First-principles data

Calculations on a Rb2Si4O9(10-10) slab in P6_3/m with DFT-r2SCAN yield an IP of 5.81 eV.

With r²SCAN+rVV10, we obtain for La2ThO4Te in P4/mmm a G of 53 GPa and an elastic modulus (E) of 136 GPa.

With AMSET without the carriers' screening of phonons (r²SCAN's bands fitted to HSE06's, with spin-orbit coupling), we obtain for Si2C in P4_2/ncm (temperature: 900, bands: hse06, carriers: holes, doping: 19) a hole mobility at 900 K (AMSET) of 137 cm2/V·s, an AMSET hole mobility along the second-best axis at 900 K of 131 cm2/V·s, a POP share of the total hole scattering rate at 900 K (pure crystal) of 94 %, an inverse hole lifetime due to polar phonons in the impurity-free crystal at 900 K of 27.0 per ps, an AMSET carrier mobility at a p-type doping level of 10¹⁹ cm⁻³ and T = 900 K of 71 cm2/V·s and an AMSET electrical conductivity at 900 K for a hole concentration of 10¹⁹ cm⁻³ of 113 S/cm.

Calculations on nickel gallium silicide (NiGaSi) in F-43m with DFT-r2SCAN yield an incompressibility of 150 GPa.

With DFT-r2SCAN, we obtain for Ag5Zn4Al in R-3m a heat of formation of -0.03 eV per atom.

Calculations on Zn3Te2S in P21 with r²SCANh yield a V/N of 25.3 Å³ per atom.

Calculations on the (301) facet of niobium tungsten boride (NbW5B3) in Ima2 with r²SCAN+rVV10 yield a surface energy σ of 3.81 J/m^2.

Calculations on CoZn3 in P63/mmc with DFT-r2SCAN yield an incompressibility of 118 GPa.

As measured, Li2O (Fm-3m) has a bulk modulus of 90 GPa (anti-fluorite). Calculations on lithium oxide (Li2O) in Fm-3m with DFT-r2SCAN yield an incompressibility of 87 GPa.

With r²SCAN+rVV10, we obtain for Cu3GeS4 in Pmn2_1 a heat of formation of -0.42 eV per atom.

With r²SCAN+rVV10, we obtain for the (113) facet of thorium protactinium telluride (ThPa2Te3) in Cmcm a surface energy σ of 0.86 J/m^2.

Calculations on the (111) surface of Ba2Hg(BO3)2 in C2/m with DFT-r2SCAN yield an IP of 5.26 eV.

Calculations on sulvanite-type Cu3VTe4 in P-43m with r²SCAN+rVV10 yield a density of 6.25 g/cc, an energy relative to competing phases of -26 meV/atom and a cohesive energy (E_coh) of 3.69 eV per atom.

Experimentally, LaNiO3 (R-3c) has a bulk modulus of 188 GPa (powder, room-temperature measurement). Calculations on perovskite LaNiO3 in R-3c with DFT-r2SCAN yield an incompressibility of 186 GPa.

Calculations on titanium tantalum iron antimonide (TiTa4Fe6Sb5) in I-4 with DFT-r2SCAN yield a V/N of 16.5 Å³ per atom.

Calculations on neodymium zinc germanide (Nd2Zn6Ge3) in P-62m with PBEsol, quasi-harmonic to first order yield a mean linear thermal expansivity at 300 K calculated with the PBEsol functional of 16.3 10⁻⁶/K, a mean linear CTE (300–1000 K, PBEsol) of 16.8 10⁻⁶/K, a mode-averaged Grüneisen parameter at 300 K calculated with the PBEsol functional of 1.92 and an αV BT (300 K, PBEsol) of 4.22 MPa/K.

Calculations on lithium strontium niobium phosphide (Li3Sr2NbP4) in P-3m1 (temperature: 900, bands: hse06, carriers: holes, doping: 19) with r²SCAN's bands fitted to HSE06's (with spin-orbit coupling) yield an electronic band gap used (HSE06 hybrid functional, spin-orbit effects included) of 1.04 eV.

Measurements on AgNbO3 (perovskite) find a band gap of 2.8 eV. With G0W0 with the Bethe-Salpeter equation (from r²SCAN), we obtain for silver niobium oxide (AgNbO3) in R3c a calculated optical band gap (G0W0-BSE) of 3.27 eV, an energy of the lowest-lying direct excitonic state at the G₀W₀+BSE level of 3.32 eV and a calculated binding energy of the exciton associated with the optical gap of 0.37 eV.

With PBE0, we obtain for Ba4Ca2Si6O12(CN2)3N2 in P-1 a V/N of 15.0 Å³ per atom.

Calculations on potassium holmium fluoride (K2HoF5) in Pnma with r²SCAN0 yield a high-frequency dielectric constant of 2.02, a lowest optical phonon frequency at Γ of 55 cm-1 and a highest Γ-point phonon frequency including LO–TO splitting of 469 cm-1.

Calculations on praseodymium copper oxide (PrCuO2) in R-3m with r²SCAN+rVV10 (remark: 4f moments left out) yield a magnetic moment of 0.00 μB/atom.

With r²SCAN+U, we obtain for CuNiO2 in Cmmm a G of 71 GPa and an elastic modulus (E) of 190 GPa.

With DFT-r2SCAN, we obtain for GeSeS in P2_1/c a V/N of 29.0 Å³ per atom.

As measured, Al2O3 (Pna21) has a volume of 9.03 Å³/atom (diffraction). With DFT-r2SCAN, we obtain for κ-Al2O3 a V/N of 9.0 Å³ per atom.